Formula; Symmetry; Case; Functional; Result; expt.
FeMnRb2C6N6; Fm-3m, no. 225; -; GGA-PBEsol; "a 9.892 angstrom; mass density 3.004 g/cm^3; avg. NN distance r_NN 1.562 angstrom; distance from manganese to the closest atom in its first coordination shell 1.906 angstrom; maximum distance from Mn to its first-shell neighbors 1.906 angstrom"; -
stibnite diantimony trisulfide; Pnma, no. 62; -; r2SCAN+D3(BJ); "a 11.44 angstrom; b 3.835 angstrom; lattice constant c 11.15 angstrom; mass density 4.612 g/cm^3; avg. NN distance r_NN 2.507 angstrom; distance from antimony to the closest atom in its first coordination shell 2.468 angstrom"; a = 11.32, b = 3.833, c = 11.233 Å (diffraction, on the paper's own axes), density 4.5 g/cm³ (stibnite, specific gravity)
uranium manganese germanide (UMn2Ge2); I4/mmm, no. 139; -; GGA-PBEsol; "a 3.857 angstrom; lattice constant c 10.63 angstrom; mass density 10.35 g/cm^3; avg. NN distance r_NN 2.512 angstrom"; a = 3.989, c = 10.76 Å (diffraction)
Ag3Ca3AsP2; P-6, no. 174; -; r²SCAN; "a 7.095 angstrom; lattice constant c 4.219 angstrom; mass density 5.243 g/cm^3; avg. NN distance r_NN 2.774 angstrom"; -
titanium nitride (Ti3N); P6_322, no. 182; -; r²SCAN; "a 5.143 angstrom; lattice constant c 4.832 angstrom; mass density 4.730 g/cm^3; avg. NN distance r_NN 2.071 angstrom"; -
Mn-Ni-Ga compound MnNi5Ga4; P4/mmm, no. 123; under an applied pressure of 5 GPa; r²SCAN; "a 2.879 angstrom; lattice constant c 14.12 angstrom; mass density 8.905 g/cm^3; avg. NN distance r_NN 2.469 angstrom; distance from nickel to the closest atom in its first coordination shell 2.455 angstrom; maximum distance from Ni to its first-shell neighbors 2.910 angstrom"; -
ordered Cu2CdSn0.5Si0.5SSe3; Cm, no. 8; -; HSE; "a 11.11 angstrom; b 8.141 angstrom; lattice constant c 8.105 angstrom; mass density 5.271 g/cm^3; avg. NN distance r_NN 2.358 angstrom; β (conventional cell) 90.49 °"; -
lithium trisilicate; Pbcm, no. 57; under uniaxial strain of +0.8% in the [100] direction; HSE; "a 6.036 angstrom; b 4.883 angstrom; lattice constant c 19.66 angstrom; mass density 2.409 g/cm^3; avg. NN distance r_NN 1.658 angstrom; distance from oxygen to the closest atom in its first coordination shell 1.580 angstrom"; Li2Si3O7 (Pbcm): a = 5.997, b = 4.869, c = 19.648 Å (298 K, diffraction, on the paper's own axes)
C6H8O2; C2/c; at 2 GPa; r2SCAN+D3(BJ); "a 19.15 angstrom; b 3.591 angstrom; lattice constant c 14.72 angstrom; mass density 1.496 g/cm^3; avg. NN distance r_NN 1.097 angstrom; distance from hydrogen to the closest atom in its first coordination shell 1.018 angstrom"; C6H8O2 (C2/c): a = 20.01, b = 4.02, c = 15.82 Å (X-ray rotation and precession photographs, on the paper's own axes)
Ta-Cr compound TaCr8; I4/mmm, no. 139; -; r²SCAN; "a 8.656 angstrom; lattice constant c 2.886 angstrom; mass density 9.168 g/cm^3; avg. NN distance r_NN 2.415 angstrom; distance from tantalum to the closest atom in its first coordination shell 2.579 angstrom; maximum distance from Ta to its first-shell neighbors 2.931 angstrom"; -
Mo-Ir-Pt compound Mo2IrPt5; Amm2, no. 38; biaxially strained by -1% in the (001) plane; r²SCAN; "a 4.540 angstrom; b 5.445 angstrom; lattice constant c 9.704 angstrom; mass density 18.82 g/cm^3; avg. NN distance r_NN 2.693 angstrom; distance from molybdenum to the closest atom in its first coordination shell 2.719 angstrom"; -
double perovskite RuLa2LiO6; -; under uniaxial strain of -1% in the [100] direction; r²SCAN; "a 5.490 angstrom; b 5.674 angstrom; lattice constant c 9.572 angstrom; mass density 6.539 g/cm^3; avg. NN distance r_NN 2.056 angstrom; distance from ruthenium to the closest atom in its first coordination shell 1.952 angstrom"; RuLa2LiO6 (P21/c): a = 5.553, b = 5.601 Å (295 K, powder X-ray diffraction, on the paper's own axes)
strontium lanthanum tantalum oxide (Sr2LaTaO6); C2/m, no. 12; biaxially strained by -2% in the (001) plane; HSE; "a 9.996 angstrom; b 5.857 angstrom; lattice constant c 6.034 angstrom; mass density 6.615 g/cm^3; avg. NN distance r_NN 2.134 angstrom; distance from lanthanum to the closest atom in its first coordination shell 2.359 angstrom"; -
C16H10HgN4O2; P-1, no. 2; under an applied pressure of 2 GPa; r2SCAN+D3(BJ); "a 4.514 angstrom; b 6.918 angstrom; lattice constant c 10.67 angstrom; mass density 2.662 g/cm^3; avg. NN distance r_NN 1.195 angstrom; distance from mercury to the closest atom in its first coordination shell 2.044 angstrom"; C16H10HgN4O2 (P-1): a = 4.555, b = 7.537, c = 10.635 Å (single crystal, 85 K, single-crystal X-ray diffraction, on the paper's own axes)
iron nickel germanide (Fe2Ni3Ge); P-3m1, no. 164; under an applied pressure of 4.5 GPa; GGA-PBEsol; "a 3.941 angstrom; lattice constant c 9.777 angstrom; mass density 9.101 g/cm^3; avg. NN distance r_NN 2.340 angstrom; distance from iron to the closest atom in its first coordination shell 2.305 angstrom; maximum distance from Fe to its first-shell neighbors 2.677 angstrom"; -
Al4BN4Sb; R3m, no. 160; under an applied pressure of 1 GPa; r²SCAN; "a 2.998 angstrom; lattice constant c 47.65 angstrom; mass density 3.982 g/cm^3; avg. NN distance r_NN 1.872 angstrom; d_avg (Sb site to first-shell neighbours) 2.712 angstrom"; -
hafnium tin sulfide (HfSn2S6); P-31m, no. 162; -; r2SCAN+rVV10; "a 6.340 angstrom; lattice constant c 5.975 angstrom; mass density 4.857 g/cm^3; avg. NN distance r_NN 2.566 angstrom"; -
ordered Hg0.4Zn0.6Se0.6Te0.4; R3m, no. 160; -; r²SCAN; "a 4.264 angstrom; lattice constant c 52.77 angstrom; mass density 6.531 g/cm^3; avg. NN distance r_NN 2.574 angstrom"; -
La3Pd4Cu4; Immm; +1.5% uniaxial strain along [100]; r²SCAN; "a 4.311 angstrom; b 6.993 angstrom; lattice constant c 14.27 angstrom; mass density 8.467 g/cm^3; avg. NN distance r_NN 2.702 angstrom; distance from lanthanum to the closest atom in its first coordination shell 3.029 angstrom"; -
barium hafnium oxide (Ba5Hf4O13); I4/mmm, no. 139; under uniaxial strain of +1% in the [001] direction; r²SCAN; "a 4.154 angstrom; lattice constant c 38.82 angstrom; mass density 7.977 g/cm^3; avg. NN distance r_NN 2.255 angstrom; distance from hafnium to the closest atom in its first coordination shell 2.077 angstrom; maximum distance from Hf to its first-shell neighbors 2.125 angstrom"; -
Fe4GaAl5; P4/mmm; spins ferromagnetic; GGA-PBEsol; "a 2.915 angstrom; lattice constant c 14.41 angstrom; mass density 5.804 g/cm^3; avg. NN distance r_NN 2.469 angstrom"; -
Co-Pt-Mn compound Co2PtMn; Pmmm, no. 47; -; GGA-PBEsol; "a 2.573 angstrom; b 3.508 angstrom; lattice constant c 5.162 angstrom; mass density 13.11 g/cm^3; avg. NN distance r_NN 2.440 angstrom"; -
magnesium lanthanum nickel arsenide (MgLaNi2As2); P-3m1, no. 164; -; r²SCAN; "a 4.123 angstrom; lattice constant c 7.047 angstrom; mass density 6.890 g/cm^3; avg. NN distance r_NN 2.564 angstrom"; -
Ni-Ag-Pd-In compound NiAgPd2In2; P3m1, no. 156; biaxially strained by +1% in the (11-20) plane; r²SCAN; "a 4.515 angstrom; lattice constant c 5.623 angstrom; mass density 10.29 g/cm^3; avg. NN distance r_NN 2.693 angstrom; distance from silver to the closest atom in its first coordination shell 2.756 angstrom; maximum distance from Ag to its first-shell neighbors 3.190 angstrom"; -